{"compound": "Li2ReO3", "space_group": "P4/mmm", "method": "r2SCAN", "cell volume per atom [Å3/atom]": 10.8, "observed": "Li2ReO3 (R3c): volume 8.79 Å³/atom (diffraction)"}
{"compound": "BiCuSCl2", "space_group": "Cmcm", "method": "r2SCAN", "cell volume per atom [Å3/atom]": 21.9, "observed": "volume 21.81 Å³/atom (diffraction)"}
{"compound": "BOF", "space_group": "Amm2", "method": "r2SCAN+D4", "cell volume per atom [Å3/atom]": 10.6}
{"compound": "NaTaCl6", "space_group": "P312", "method": "HSE06", "calculated VBM–CBM gap [eV]": 4.05}
{"compound": "LiSr2PdH5", "space_group": "Pmmm", "method": "r2SCAN", "ρ [g/cm3]": 4.33, "signed distance to the hull of all other phases (positive above) [meV per atom]": 37, "cohesive energy (E_coh) [eV atom⁻¹]": 2.90, "electronic DOS g(EF) [per eV per atom]": 0.21}
{"compound": "Cs2GaH3", "space_group": "Cmcm", "method": "HSEsol", "enthalpy of formation [eV atom⁻¹]": -0.25}
{"compound": "Co2P", "space_group": "Pnma", "method": "r2SCAN", "cell volume per atom [Å3/atom]": 10.6, "observed": "volume 10.92 Å³/atom (diffraction)"}
{"compound": "BaIn2SnS6", "space_group": "C2/m", "method": "PBE", "enthalpy of formation [eV atom⁻¹]": -0.86}
{"compound": "La4Cr3O6I6", "space_group": "Pm", "method": "r2SCAN+U", "enthalpy of formation [eV atom⁻¹]": -2.37}
{"compound": "SrSO4", "space_group": "I41/amd", "method": "PBE", "enthalpy of formation [eV atom⁻¹]": -2.18, "observed": "SrSO4 (celestite, Pnma): formation enthalpy -345.3 kcal/mol, or -2.496 eV/atom (298 K)"}
{"compound": "Rb3CrO(CO3)2", "space_group": "Cmmm", "system": "element: Cr", "method": "PBEsol+U+V (U and V by linear response)", "PBEsol+U+V max. site moment [μB]": 2.29}
{"compound": "NaYF4", "space_group": "I4_1/amd", "method": "HSE06", "calculated VBM–CBM gap [eV]": 9.32}
{"compound": "CaHgHf2O6", "space_group": "Pmn2_1", "method": "r2SCANh", "calculated Eg^dir [eV]": 3.12, "bandgap calculated with spin–orbit coupling (SOC) [eV]": 3.10, "ρ [g/cm3]": 9.02, "signed distance to the hull of all other phases (positive above) [meV per atom]": 46}
{"compound": "NbSeBr3", "space_group": "P2/c", "method": "r2SCAN", "cell volume per atom [Å3/atom]": 30.5, "observed": "volume 28.31 Å³/atom (293 K, diffraction)"}
{"compound": "NbW2B6", "space_group": "P6/mmm", "method": "r2SCAN", "enthalpy of formation [eV atom⁻¹]": -0.29}
{"compound": "Ca(OH)2-II", "method": "r2SCAN+rVV10", "cell volume per atom [Å3/atom]": 9.3, "observed": "Ca(OH)2 (P-3m1): volume 10.96 Å³/atom (diffraction)"}
{"compound": "Tl4HgSeS2", "space_group": "C2/m", "method": "r2SCAN+rVV10", "shear elastic modulus [GPa]": 9, "Young's modulus of elasticity [GPa]": 24}
{"compound": "Ta2O4TeI", "space_group": "Pm", "method": "r2SCAN", "cell volume per atom [Å3/atom]": 19.9}
{"compound": "Cu4B12S7", "space_group": "I2_12_12_1", "method": "r2SCANh", "calculated VBM–CBM gap [eV]": 1.88}
{"compound": "NaMgCd3P3", "space_group": "R-3m", "method": "r2SCAN", "cell volume per atom [Å3/atom]": 22.4}
{"compound": "hexagonal LiSrPO4", "method": "r2SCAN", "ρ [g/cm3]": 3.47, "signed distance to the hull of all other phases (positive above) [meV per atom]": 41, "cohesive energy (E_coh) [eV atom⁻¹]": 5.49}
{"compound": "brannerite-type MnV2O6", "space_group": "C2/m", "method": "r2SCAN+U+rVV10", "ρ [g/cm3]": 4.22, "signed distance to the hull of all other phases (positive above) [meV per atom]": -33}
{"compound": "O3-CoO2", "method": "r2SCAN+rVV10", "cell volume per atom [Å3/atom]": 9.8, "observed": "CoO2 (Cm): volume 10.12 Å³/atom (diffraction)"}
{"compound": "CaMn2P2", "space_group": "P-3m1", "method": "HSE06", "calculated VBM–CBM gap [eV]": 0.78}
{"compound": "PbBiOSF", "space_group": "Pnma", "method": "r2SCAN+rVV10", "cell volume per atom [Å3/atom]": 19.3}
{"compound": "LiInSi2Se6", "space_group": "Cc", "method": "r2SCAN+rVV10", "cell volume per atom [Å3/atom]": 26.3}
{"compound": "Ti4Mn3Cu", "space_group": "Im-3m", "system": "double counting: fixed, kelvin: 600", "method": "PBEsol+DMFT at 600 K with a fixed double counting, paramagnetic", "energy gap from paramagnetic DMFT [eV]": 0.0, "DFT+DMFT mass enhancement factor": 1.4, "DMFT Sommerfeld coefficient Cel/T per formula unit [mJ/(mol K²)]": 37.3, "largest PM-state long-lived site magnetic moment along one axis calculated with DMFT [μB]": 0.5, "largest unscreened (instantaneous) local moment along one axis within DMFT [μB]": 1.98}
{"compound": "NaRh4As3", "space_group": "P4/mmm", "system": "spin-restricted", "method": "r2SCAN", "calculated VBM–CBM gap [eV]": 0.00}
{"compound": "Y2C6Te3", "space_group": "P-3m1", "method": "r2SCAN", "ρ [g/cm3]": 4.42, "signed distance to the hull of all other phases (positive above) [meV per atom]": 46, "cohesive energy (E_coh) [eV atom⁻¹]": 6.25, "electronic DOS g(EF) [per eV per atom]": 0.02}
{"compound": "CeRu6B4", "space_group": "P-6", "method": "r2SCAN", "magnetization M [μ_B/atom]": 0.00}
{"compound": "Rb2Mg2BiSb", "space_group": "P4mm", "method": "rev-vdW-DF2", "calculated VBM–CBM gap [eV]": 0.71}
{"compound": "BaZrO3", "space_group": "Imma", "method": "diffusion Monte Carlo on cohesion (with LDA's fixed nodes)", "E_coh (DMC) [eV atom⁻¹]": 6.90}